First-principles data

Crystal & Symmetry & System & Functional & Remark & Result & experimental value \\
\hline
Cr3Hf2Si & P6_3/mmc & yttrium-on-hafnium substitution, 8.33% Y substitution & HSE06 & - & electronic density of states near the Fermi level (within about 0.4 eV) 0.664 states/eV per atom & - \\
BaScAsO5 & C2/c & neutral Sc vacancy, 32-atom cell, from the pure elements & vdW-DF2 & doubtful: it includes the strain energy of another functional's geometry & formation energy E_f 12.19 eV & - \\
GaMoO3 & C2/c & - & r²SCAN+rVV10 & not the ground state; doubtful: it includes the strain energy of another functional's geometry & formation energy from the elements -1.78 eV per atom & - \\
Fe3MnNi4 & P2/m & neutral nickel vacancy (next to 4 Fe, 4 Mn and 4 Ni), 32-atom cell, chemical potentials of the pure elements & r²SCAN+rVV10 & - & formation energy E_f 1.90 eV & - \\
Bi3La7N2 & I4/mmm & indium-on-bismuth substitution (9-fold site), 1/6 substitution & PET-OMat-S (machine-learned potential) & - & ΔE_sub 0.90 eV & - \\
MgSb2Zr & P-3m1 & (10-10) facet, film 10.6 angstroms in thickness & LDA & - & work function φ 4.74 eV & - \\
Co6Ru & R-3m & - & PET-OMat-S (machine-learned potential) & - & single-crystal elastic constant C44 88.52 GPa; Poisson's ratio (Voigt–Reuss–Hill average) 0.267 & - \\
Rh7Pt5 & C2/m & Au substituting for Pt (next to 3 Pt and 9 Rh), 6.67% Au & r2SCAN & - & electronic density of states near the Fermi level (within about 0.4 eV) 1.508 states/eV per atom & - \\
MgRuAs & Pnma & - & r2SCAN & - & lattice parameter a 6.633 angstrom; unit cell dimension b 4.064 angstrom; c-axis lattice parameter 7.169 angstrom & - \\
Co2CuPt2 & Imm2 & (010) facet, film 5.4 angstroms in thickness & HSE06 & - & work function φ 4.78 eV & - \\
BiSbSeTe2 & Cm & sheet, 2 layers & vdW-DF & - & me* 0.10 m₀ & - \\
CaCu3Ge4O12 & Im-3 & - & LDA & - & largest local spin magnetic moment μ_spin 0.577 μB & ordered moment 1.1 μB (polycrystal, for Cu, 5 K, SQUID saturation magnetization per Cu) \\
BiMnPd6 & P4/mmm & - & r2SCAN & - & electronic density of states near the Fermi level (within about 0.4 eV) 0.609 states/eV per atom; near-EF spin polarization -3.52 %; largest local spin magnetic moment μ_spin 4.214 μB & - \\
GaNiSc2 & P4/mmm & - & BEEF-vdW & - & theoretical Eg 0.00 eV & - \\
As3Ba2Ta & Cmcm & (100) facet, film 6.4 angstroms in thickness & HISS & doubtful & electronic density of states near the Fermi level (within about 0.2 eV) 0.380 states/eV per atom & - \\
La2SnI2 & R-3m & Y substituting for La, 1 in 14 & rVV10 & - & ΔE_sub 0.28 eV & - \\